Simulation summary

1. HfPt2S2Se4 (P3m1), at a pressure of 0.5 GPa: r²SCAN+D3(BJ) calculated minimum direct energy gap 1.074 eV
2. Ba2SnI6 (R-3m), with the lattice vectors of Sr2SnI6: HLE17 calculated minimum direct energy gap 2.781 eV
3. Cd2SnSe3S (Cm): GLLB-SC calculated minimum direct energy gap 2.350 eV
4. PtS2 (P63mc): QSGW calculated minimum direct energy gap 1.981 eV
5. In2AlGaSe6 (P1), +1.5% uniaxial strain along [001]: PBEsol0 calculated minimum direct energy gap 2.537 eV
6. CBrN (I4mm): HSE06+D3 calculated minimum direct energy gap 6.684 eV
7. Sr3CaSe4 (Pm-3m), sheared by +3.38% between the [110] and [001] axes: GW (G₀W₀@PBE) calculated minimum direct energy gap 3.354 eV
8. ScInO3 (Pmn2_1): LDA calculated minimum direct energy gap 2.436 eV
9. Cd8SeTe7 (Pmm2): HSE06 calculated minimum direct energy gap 1.375 eV
10. Sc6TeO12 (R-3), at a pressure of 8 GPa: HSE06 calculated minimum direct energy gap 5.772 eV, median of the energy distribution of optical transitions 10.69 eV
11. In7GaTe3Se5 (P3m1), at 4.5 GPa: rMGGAC (remark: doubtful: the run may have ended in a false, metastable or unconverged electronic or spin state) calculated minimum direct energy gap 1.189 eV
12. barium magnesium fluoride (BaMgF4) (Cmcm): B1WC calculated minimum direct energy gap 9.027 eV; vs measured: BaMgF4 (Cmc21): optical gap 9.5 eV (absorption onset from transmission and excitation spectra)
13. CoSCl (C2/m), with the lattice vectors of VSCl: HSE06 calculated minimum direct energy gap 2.760 eV
14. MgZn2O3 (I-4m2), +1% (110) biaxial strain: GW (G₀W₀@PBEsol) calculated minimum direct energy gap 2.924 eV; vs measured: MgZn2O3 (alloy, P63mc): band gap 3.99 eV (film, optical transmission)
15. PbCd2SSe2 (Cm), with the lattice vectors of HgCd2SSe2: HSE06 calculated minimum direct energy gap 2.268 eV, hole conductivity effective mass (directional harmonic mean) 0.872 m_e
16. C24H16S2 (P2_1/c), at a pressure of 1.5 GPa: r²SCAN+D3(BJ)-ATM calculated minimum direct energy gap 1.887 eV